First-principles data

When Sn₄PbGeSi₂ (Cm, No. 8) is calculated with rev-vdW-DF2, the D(E) averaged from about 0.2 eV below to about 0.2 eV above EF is 0.131 states/eV per atom.

We ran PBEsol on tantalum germanide (Ta₂Ge) (I4/mmm, No. 139) and found that its ΔHf is -0.2 eV per atom.

When alpha-SrSiO3 (C2/c) (-1.6% biaxial strain in the (100) plane) is calculated with HSE06, the volume is 15 A^3/atom. Measurements on unstrained SrSiO3 (C2/c) find a volume of 14.87 Å³/atom (293 K, diffraction).

We ran LDA on L12 YPd₃ (Pm3̄m, No. 221) and found that its ΔHf is -0.9 eV per atom. When it is measured, the formation enthalpy is -316 kJ/mol, or -0.8188 eV/atom (direct synthesis calorimetry).

We ran rVV10 on ordered W₀.₇₅Mo₀.₂₅S₀.₇₅Se₁.₂₅ (P3m1, No. 156) (pressurized to 1.5 GPa) and found that its computed bandgap energy is 0.4 eV.

We ran PET-OMAD-S (machine-learned potential) on hafnium niobium nitride (Hf₃NbN₄) (I4/mmm, No. 139) and found that its volume is 11 A^3/atom.

We ran r2SCAN on Si₄C₃Ge (Pmm2, No. 25) (pressurized to 6 GPa) and found that its lowest Γ-point phonon frequency excluding acoustic modes (imaginary reported as negative) is 149.9 cm^-1.

When francium scandium sulfide (FrScS₂) (P6₃/mmc, No. 194) is calculated with DD-PBE0, the computed bandgap energy is 2.8 eV.